DFT results

[optB86b-vdW] marcasite-type ruthenium diantimonide: volume = 21.5 Å³ per atom [lab value: volume 21.05 Å³/atom (diffraction)]
[PBE0] L12 CrPt3: volume = 14.9 Å³ per atom [lab value: volume 14.52 Å³/atom (diffraction)]
[vdW-DF-cx] Cr3C2 in Pnma: volume = 8.6 Å³ per atom [lab value: volume 9.02 Å³/atom (diffraction)]
[r2SCAN0] cubic perovskite thallium manganese chloride in Pm-3m: volume = 25.4 Å³ per atom
[r2SCAN+D3] hcp holmium: volume = 31.0 Å³ per atom [lab value: volume 31.12 Å³/atom (diffraction)]
[revPBE] CsVO3 in Pbcm (remark: it relaxed far from the starting structure): volume = 26.7 Å³ per atom [lab value: volume 19.11 Å³/atom (diffraction)]
[revPBE+D3] CsDyCdSe3 in Cmcm: volume = 30.7 Å³ per atom [lab value: volume 31.00 Å³/atom (153 K, diffraction)]
[BEEF-vdW] TbVO4 in I41/amd: volume = 13.9 Å³ per atom [lab value: volume 13.58 Å³/atom (diffraction)]
[HSEsol] melilite-type dicalcium magnesium disilicate: volume = 12.5 Å³ per atom [lab value: volume 12.81 Å³/atom (diffraction)]
[revPBE] L21 Pd2TiSn: volume = 17.2 Å³ per atom
[DFT (LDA)] FeAl2O4 in Fd-3m: volume = 9.3 Å³ per atom [lab value: volume 9.69 Å³/atom (diffraction)]
[r2SCANh] CaTe2O5 in P2_1/c: volume = 17.0 Å³ per atom [lab value: volume 16.87 Å³/atom (293 K, diffraction)]
[PET-OMat (a learned potential that was trained on PBE), at its own relaxed structure and not DFT's] CaC2-type lutetium dicarbide in I4/mmm: volume = 12.8 Å³ per atom
[PBE0] europium(III) fluoride in Pnma: volume = 12.8 Å³ per atom [lab value: volume 12.74 Å³/atom (diffraction)]
[revPBE] iron trigallide in P4_2/mnm: volume = 16.4 Å³ per atom [lab value: volume 16.12 Å³/atom (diffraction)]
[LAK] NaInTe2 in I4/mcm: volume = 34.0 Å³ per atom [lab value: volume 31.53 Å³/atom (diffraction)]